First-principles data

## Sr2OI2 (Ibam, #72)
PBE+D3 results
mean atomic volume: 31 Å³ per atom
experiment: volume = 31.09 Å³/atom (173 K, diffraction)

## zinc-blende HgSe (F-43m)
MACE-MPA-0 (machine-learned potential) results
mean atomic volume: 31 Å³ per atom
experiment: volume = 28.15 Å³/atom (diffraction)

## Zn3SO2 (Cmc2_1, #36)
PBE results
mean atomic volume: 15 Å³ per atom

## Ti2TaGe3 (P2/c)
PET-OMat-S (machine-learned potential) results
mean atomic volume: 17 Å³ per atom

## TiSiCO6 (P2, #3)
PBE results
mean atomic volume: 14 Å³ per atom

## Ge2Si5C5 (Cm, #8)
GFN1-xTB (tight binding) results
mean atomic volume: 16 Å³ per atom

## quartz-type GeO2
PBE results
mean atomic volume: 14 Å³ per atom
experiment: volume = 13.54 Å³/atom (298 K, diffraction)

## In4GaP5 (R3m, #160)
PBE results
mean atomic volume: 25 Å³ per atom

## InCu3O2 (R-3m)
PBEsol results
mean atomic volume: 15 Å³ per atom

## LaScAlGaO6 (R3, #146)
MACE-MPA-0 (machine-learned potential) results
mean atomic volume: 11 Å³ per atom

## CdZnGeO4 (Pmma, #51)
r²SCAN results
mean atomic volume: 12 Å³ per atom

## Mo3Al3SiGe2 (C2, #5)
PBE results
mean atomic volume: 15 Å³ per atom